Simulation summary

r2SCAN gives B1 ScP a shear modulus G of 70 GPa and a Young's modulus of 171 GPa. GW (G0W0 from r2SCAN) predicts that RbInTe₂ [I4/mcm] has a calculated energy band gap of 2.46 eV. r2SCAN predicts that V₃P [P4₂/n] has a formation enthalpy of -0.74 eV atom⁻¹. r2SCAN gives YZrCo6B4 [P6/mmm] (remark: the magnetic order is undecided) a largest local moment of 0.63 μB, a magnetisation μ_0M of 0.06 T, a modulus of the electron spin polarization P(E_F) of 3 % and a FM stabilisation energy against the most favourable competing order of -5 meV per magnetic atom. r2SCAN predicts that YMnGe₂ [Pbam] (remark: the magnetic order is undecided) has a largest local moment of 3.66 μB, a magnetisation μ_0M of 0.54 T, a modulus of the electron spin polarization P(E_F) of 14 % and a FM stabilisation energy against the most favourable competing order of 1.2 meV per magnetic atom. HSE06 predicts that GdV₂O₄ [I4₁/amd] has an average volume per atom of 11.5 Å3/atom. HSE06 predicts that La2O2Te [I4/mmm] has an average volume per atom of 22.3 Å3/atom. Experimentally, it has a volume of 22.26 Å³/atom (diffraction). r2SCAN gives LiCa₂Ge₂ [C2/m] an average volume per atom of 22.9 Å3/atom. diffusion Monte Carlo on cohesion (with LDA's fixed nodes) gives YAlO₃ [Pnma] an atomisation energy per atom calculated with diffusion QMC of 6.93 eV atom⁻¹. r2SCAN+rVV10 predicts that Zn2Si2AsP3 [C2] (remark: the crystal is unstable) has a ΔE for loss of Zn as a solid of 0.70 eV per Zn atom. HSE06 gives Cd₃In₂Se₆ [R3] a calculated energy band gap of 1.67 eV. r2SCAN+rVV10 predicts that V₉Te₈ [P1] has an average volume per atom of 22.6 Å3/atom.